* Bi1 La2 O6 Ti1 in R3: MACE-MPA-0+D3(BJ) (machine-learned potential) modulus of rigidity (Hill average) 28.33 GPa, Young's modulus E in the Hill approximation 76.79 GPa, elastic stiffness c11 173.2 GPa, elastic stiffness c12 122.7 GPa, elastic stiffness c13 69.44 GPa, elastic stiffness c33 72.44 GPa
* cubic BaSnO₃ in Pm3̄m: CHGNet 0.3.0 (machine-learned potential) modulus of rigidity (Hill average) 53.75 GPa, Young's modulus E in the Hill approximation 140.2 GPa, elastic stiffness c11 209.6 GPa, elastic stiffness c12 74.40 GPa, elastic stiffness c44 46.08 GPa, Poisson's ratio (Hill) 0.304 [observed: shear modulus = 99.9 GPa (cubic, ceramic, 298 K, about 95% dense), Young's modulus = 244 GPa (powder, ultrasonic pulse-echo), Poisson's ratio = 0.22 (ceramic, 298 K, 95% dense, derived from measured E and G)]
* Ti5Pt3Si8 in Pm: PET-OMAD-S (machine-learned potential) modulus of rigidity (Hill average) 46.32 GPa, Young's modulus E in the Hill approximation 125.3 GPa, Poisson's ratio (Hill) 0.353, polycrystalline longitudinal elastic wave velocity vl 5.183 km/s, transverse wave speed cT in a polycrystalline solid 2.471 km/s, θD from the mean sound velocity 340.4 K
* In1 N3 Sc1 Y1 in P3m1: GGA-PBEsol modulus of rigidity (Hill average) 106.0 GPa, Young's modulus E in the Hill approximation 267.0 GPa, elastic stiffness c11 355.2 GPa, elastic stiffness c12 112.6 GPa, elastic stiffness c13 97.65 GPa
* Al1 Ga1 In1 Sb3 in P3m1: GGA-PBE (remark: doubtful) modulus of rigidity (Hill average) 22.31 GPa, Young's modulus E in the Hill approximation 57.03 GPa, elastic stiffness c11 73.90 GPa, elastic stiffness c12 32.25 GPa, elastic stiffness c13 21.75 GPa, elastic stiffness c33 85.95 GPa
* Ga1 N2 Y1 in P3m1: GGA-PBE modulus of rigidity (Hill average) 37.57 GPa, Young's modulus E in the Hill approximation 101.9 GPa, elastic stiffness c11 174.2 GPa, elastic stiffness c12 82.77 GPa, elastic stiffness c13 94.82 GPa
* YGe2NbO8 in I-4: GGA-PBE modulus of rigidity (Hill average) 67.94 GPa, Young's modulus E in the Hill approximation 181.0 GPa, elastic stiffness c11 337.8 GPa, elastic stiffness c12 152.5 GPa, elastic stiffness c13 112.1 GPa
* C1 Ti1 W1 in P3m1: PET-OMat-S (machine-learned potential) modulus of rigidity (Hill average) 105.3 GPa, Young's modulus E in the Hill approximation 273.1 GPa, elastic stiffness c11 419.1 GPa, elastic stiffness c12 122.9 GPa, elastic stiffness c13 135.5 GPa, elastic stiffness c33 390.6 GPa